BiAsO3 (P21212)
functional: r2SCAN
formation energy: -1.25 eV per atom

LiNiBi (Pnma)
functional: r2SCAN+rVV10
volume: 18.2 Å³ per atom

fcc elemental cadmium
functional: r2SCAN
density: 8.60 g/cm³
cohesive energy: 1.05 eV/atom
states at Fermi level: 0.342 per eV per atom
measured: Cd (P63/mmc): density 8.6 g/cm³ (298 K, rounded value); Cd (hcp, P63/mmc): cohesive energy 112 kJ/mol, or 1.16 eV per atom (atomisation energy)

Mg12GeAs3N4 (Im-3m), neutral N vacancy
functional: r2SCAN
change of the net moment by a vacancy: 0.00 μB

Tl2Zr8N7 (P-3m1)
functional: r2SCAN+rVV10
calculated band gap: 0.00 eV

hafnium digermanide (I41/amd)
functional: r2SCAN
shear modulus: 74 GPa
Young's modulus: 184 GPa

Mg3(SO4)2(SeO4) (Cmcm)
functional: r2SCAN+U, scaled to measurement
energy of Mn²⁺'s emission from r2SCAN+U: 1.80 eV

Ni5Mo7O26 (P2)
functional: r2SCAN+U+rVV10
volume: 11.8 Å³ per atom

BaAc2GeSe2 (Pmma), (001)-oriented surface
functional: r2SCAN+rVV10
work function: 2.23 eV

Th2N2Te (P-3m1)
functional: HSE06
calculated least direct gap: 1.56 eV
density: 9.48 g/cm³
measured: Th2N2Te ((Na0.25Bi0.75)2O2Cl type, I4/mmm): density 9.44 g/cm³ (X-ray density)

In2SeS2 (R-3m), Cl replacing S
functional: the study of a defect (r2SCAN+rVV10, against HSE06's band edges)
defect's formation energy in mid-gap, under the growth that favours it: -0.68 eV

Ca11MgGa8Al3Si12AsN36 (P1)
functional: r2SCAN
volume: 11.9 Å³ per atom

Cs6SnO (R3m), (20-25)-oriented surface
functional: r2SCAN+rVV10
surface energy: 0.18 J/m²

ScNiPd4Pt8 (P-1), (12-1)-oriented surface
functional: RPBE
adsorption energy of H by RPBE: -0.50 eV
adsorption energy of OH by RPBE: -0.30 eV
adsorption energy of H less that of OH by RPBE: -0.19 eV

Ag12Cu4SbBr15 (Fmm2), (100)-oriented surface
functional: r2SCAN
ionization energy: 6.01 eV

Ir5Ge3 (Pbam)
functional: r2SCAN
shear modulus: 75 GPa
Young's modulus: 202 GPa

KBi7Cu7RuO8Se8 (Pm)
functional: r2SCAN
largest atomic moment: 2.28 μB
magnetisation: 0.00 T
lead of parallel spins over the best other order: -119 meV per magnetic atom

Ba7CrNb16O48 (Pm)
functional: r2SCANh
density: 5.45 g/cm³
energy above competing phases: 26 meV/atom

Mg2TiO4 (Pnma)
functional: HSE06
formation energy: -2.95 eV per atom
measured: Mg2TiO4 (alloy, Fd-3m): formation enthalpy -2163 kJ/mol (298 K, quoted from thermochemical tables)

Sr15Fe2Ti8O35 (C2/c)
functional: HSE06
calculated band gap: 2.24 eV

NbV7F16 (Immm), (010)-oriented surface, slab: large
functional: the study of adsorption in HSE06 (starting from r2SCAN's structures)
adsorption energy of H by HSE06: -0.51 eV

Co2NiAl3 (P-3m1), (11-20)-oriented surface
functional: RPBE
adsorption energy of C by RPBE: 1.90 eV

FeSbO3 (R-3)
functional: r2SCAN+U
bulk modulus: 30 GPa

Sc2MnAl3 (P63/mmc)
functional: r2SCAN
density: 3.52 g/cm³
energy above competing phases: -22 meV/atom
cohesive energy: 4.18 eV/atom
states at Fermi level: 0.55 per eV per atom